Simulation summary

## TaNb2C3 (I4/mmm, no. 139), (001) surface, film thickness 13.5 Å
DFT (PBE) results
calculated band gap: 0.00 eV

## ZrHfO4 (I-4m2, no. 119), (100) surface, film thickness 4.0 Å
HSE06 hybrid DFT results
calculated band gap: 6.13 eV

## SrZrTe6 (Amm2), sheet, 2 layers
DFT-LDA results
calculated band gap: 0.00 eV

## CdCl2-type CdBr2 (R-3m)
MS2 results
calculated band gap: 3.38 eV
observed: optical gap 4.96 eV (lowest exciton absorption band)

## BiSbS3 (Cm, no. 8)
rev-vdW-DF2 results
calculated band gap: 0.61 eV

## MoPt2-type VPt2 (Immm), (001) surface, 4.2 Å film
DFT (PBE) results
calculated band gap: 0.00 eV

## CdHfAs2O8 (I-4m2, no. 119), (100) surface, film thickness 10.3 Å
DFT (PBEsol) results
calculated band gap: 2.51 eV

## Sn3S2Te3Se, sheet
HSE06 hybrid DFT results
calculated band gap: 0.73 eV

## WSSe (R3m, no. 160), sheet, 3 layers thick
HSE06@PBE results
calculated band gap: 0.99 eV
observed: WSSe (R3m): optical gap 1.77 eV (film, 1 layer, 295 K, micro-photoluminescence peak)

## CaCdF4 (C2/m), (100) surface, 6.2 Å film
HSE06@PBE results
calculated band gap: 6.52 eV

## WS2 (P63/mmc, no. 194), sheet, 1-layer slab
MS2 results
calculated band gap: 1.97 eV
observed: WS2 (2H monolayer, P63/mmc): optical gap 2.02 eV (monolayer, film, 80 K, photoluminescence)

## ScHfSi (P63/mmc, no. 194), (11-20) surface, film thickness 9.3 Å
DFT (PBEsol) results
calculated band gap: 0.00 eV

## Li2HfWO6 (C2, no. 5)
DFT (PBEsol) results
calculated band gap: 3.44 eV

## NbO (Pm-3m, no. 221), (110) surface, film thickness 4.0 Å
r2SCAN meta-GGA results
calculated band gap: 0.00 eV
observed: bulk NbO (NaCl type, Pm-3m): band gap 0 eV (a metal, no gap)

## alpha-SnS (Pnma, no. 62), (010) surface, film thickness 4.0 Å
DFT (PBE) results
calculated band gap: 1.25 eV
observed: bulk SnS (alpha-SnS, orthorhombic Pnma): band gap 1.05 eV

## stishovite (SiO2)
HSE06@PBE results
calculated band gap: 7.53 eV
observed: optical gap 8.75 eV (single crystal, 290 K, optical absorption threshold)

## double perovskite Ba2NiWO6
PBEsol0 results
calculated band gap: 4.78 eV
observed: band gap 3.2 eV (powder, UV-visible diffuse reflectance)

## InAlO3 (R32, no. 155)
HSEsol results
calculated band gap: 3.89 eV

## Li3AuH4O4 (Cm, no. 8)
PBE0@PBE results
calculated band gap: 3.79 eV

## CuSe (F-43m, no. 216), (110) surface, film thickness 5.7 Å
r2SCAN meta-GGA results
calculated band gap: 0.00 eV

## Bi4Se3S3 (P2/m, no. 10)
PW91 results
calculated band gap: 0.34 eV

## greenockite (CdS), (10-10) surface, film thickness 3.6 Å
r2SCAN+D4 results
calculated band gap: 2.39 eV
observed: bulk CdS (P63mc): band gap 2.45 eV (298 K)

## Sn2SSe, sheet
HSE06 hybrid DFT results
calculated band gap: 1.51 eV

## wurtzite InP
HSE06@PBE results
calculated band gap: 1.33 eV
observed: InP (P63mc): band gap 1.42 eV (nanostructure, 300 K, photoluminescence)

## wurtzite CdSe (P63mc), (10-10) surface, 3.7 Å film
DFT (PBEsol) results
calculated band gap: 1.72 eV
observed: bulk CdSe (P63mc): band gap 1.8 eV (0 K)

## TiPS3 (R-3, no. 148), sheet, 3 layers thick
r2SCAN meta-GGA results
calculated band gap: 0.00 eV

## CsBiMo2O8 (P-3m1, no. 164)
DFT (PBEsol) results
calculated band gap: 3.48 eV

## Al2PAs (P3m1), (11-20) surface, 5.9 Å film
DFT (PBEsol) results
calculated band gap: 1.06 eV

## BN (P-6m2, no. 187), sheet, 2 layers thick
HSE06@PBE results
calculated band gap: 5.72 eV
observed: BN (P-6m2): optical gap 6.15 eV (nanostructure, 1 layer, 4 K, deep-UV reflectance contrast)

## cubic perovskite BaSnO3
AM05 results
calculated band gap: 0.41 eV
observed: band gap 3.1 eV (perovskite)

## Pb4SO3, sheet
DFT (PBE) results
calculated band gap: 1.50 eV

## MgPd, (110) film, approximately 9 Å thick, with Al on the outermost Mg sites
DFT-LDA results
calculated band gap: 0.00 eV